DFT results

r2SCAN predicts that Au2 Ba1 Ga1 Si1(100) surface in No. 129 (9.1 Å thick film) has a workfunction of 3.59 eV.
HSE06 predicts that the (100) surface of WCrB in Immm (7.6 Å film) has a calculated band-gap energy of 0.00 eV.
LDA predicts that Sn2O3 in R-3 has an optical absorption threshold at 10 per micron of 2.860 eV, a reflectance at 589 nm of 18.51 %, a refractive index at 589 nm of 2.510, an extinction coefficient at 589 nm of 0.000, a refractive index at 193 nm of 1.906 and an extinction coefficient at 193 nm of 1.005.
PET-OMAD-S (machine-learned potential) predicts that neutral H at an interstitial site in La1 Mg1 Ru1 in No. 157 (27-atom supercell, referenced to the pure elements) has an E_form of -0.66 eV.
PBEsol predicts that Cu3 Ni1 Pt2 in No. 141 (remark: without LO-TO splitting) has a highest optical phonon frequency at Γ of 245 1/cm.
PBEsol gives Ta on the Ni site in Ba3 Ni1 O4 in No. 167 (substitution level 1/4) a cell spin magnetic moment of 5 μB and a largest local spin magnetic moment μ_spin of 1.132 μB.
r²SCAN+SOC gives Pb substituting for Ga in Hf6RuGa2 in P-62m (1 in 6) a N(E) within ~0.4 eV of EF of 0.868 states/eV per atom.
r²SCAN+rVV10 predicts that Si on the Se site (site 2 of 3) in zirconium triselenide (ZrSe3) in No. 11 (substitution level 1/24) has a cell length a of 5.319 Å, a b-axis length of 3.756 Å, a cell length c of 9.567 Å, an average distance from the dopant atom to the nearest neighboring atom of 2.334 Å and a relative change in volume per atom of -2.604 %.
r²SCAN+SOC predicts that a neutral missing N atom (site 2 of 3) in Mo1 N6 Nb2 Zr3 in No. 187 (48-atom simulation cell) has a N(E) within ~0.4 eV of EF of 0.439 states/eV per atom.
r2SCAN predicts that Co1 Pt2 Rh1(11-20) surface in No. 166 (6.7 Å thick film) has a N(E) within ~0.2 eV of EF of 0.897 states/eV per atom, a spin polarisation of the electronic states near the Fermi level of -33.64 % and a largest local spin magnetic moment μ_spin of 2.257 μB.
optB88-vdW predicts that Se on the S site in Ag2 Ge1 Hg1 S1 Te3 in No. 8 (substitution level 1/4) (remark: doubtful: it includes the strain energy of another functional's geometry) has a ΔE_sub of 0.25 eV.
r²SCAN+rVV10 gives Cd on the Pd site (next to 2 Ga, 2 Ge and 7 Pd) in Ga1 Ge2 Pd8 in No. 71 (6.25% Cd substitution) a N(E) within ~0.4 eV of EF of 0.301 states/eV per atom.
PBEsol predicts that Se on the Cl site (14-fold site) in Cl3 Cu3 H6 O6 Y1 in No. 164 (substitution level 1/6) (remark: not the ground state) has a cell spin magnetic moment of 5 μB and a largest local spin magnetic moment μ_spin of 0.579 μB.
optB88-vdW predicts that Li on the Ni site in Al3 Ni2 Rh1 in No. 123 (substitution level 1/8) has a N(E) within ~0.4 eV of EF of 0.371 states/eV per atom.
r2SCAN predicts that Cu on the Nb site in niobium monoxide (NbO) in No. 221 (substitution level 1/12) has a cell length a of 4.206 Å, a mean distance between the dopant and its 4 nearest neighbours of 2.139 Å and a relative change in volume per atom of -0.832 %.
SG4 predicts that Al1 Ba2 Bi1 O6 in No. 225 has a G_Hill of 90.84 GPa, an E_VRH of 223.9 GPa, an elastic stiffness constant C11 of 237.1 GPa, an elastic stiffness constant C12 of 90.72 GPa, an elastic stiffness constant C44 of 105.0 GPa and a Poisson's ratio from the Hill-averaged bulk and shear moduli of 0.233.
vdW-DF2 gives Mo on the Fe site (next to 7 Fe, 3 Ni and 4 P) in Fe2 Ni1 P1 in No. 1 (substitution level 1/16) (remark: doubtful: it includes the strain energy of another functional's geometry) a ΔE_sub of 0.47 eV.
LDA gives ordered NbW0.5Mo0.5(110) surface in No. 225 (4.5 Å thick film) a workfunction of 4.30 eV.
LDA gives scrutinyite-type tin dioxide(110) surface (7.3 Å thick film) an ionization potential (IP) of 7.64 eV. As measured, SnO2 (rutile, P42/mnm) has an ionisation energy of 8.5 eV.
LAK predicts that Pb3 S1 Se2(11-20) surface in No. 164 (8.5 Å thick film) has an ionization potential (IP) of 4.75 eV.
SevenNet-l3i5 (machine-learned potential) gives MoCr3Rh4 in I4/mmm (remark: not the ground state) an average volume per atom of 13.6 A^3/atom.
r2SCAN predicts that Sn1 Te8 Ti4(001) surface in No. 216 (11.2 Å thick film) has a total magnetic moment per atom of 0.26 Bohr magnetons per atom.
PBEsol gives Li6 Nb1 O8 Ta1 in No. 2 a conduction-band effective mass of 1.02 m_e.
PBEsol predicts that a (110) film of NiFe (about 9 Å thick ({100} on the underlying cubic axes)) has a N(E) within ~0.2 eV of EF of 0.847 states/eV per atom, a spin polarisation of the electronic states near the Fermi level of -62.42 % and a largest local spin magnetic moment μ_spin of 2.906 μB.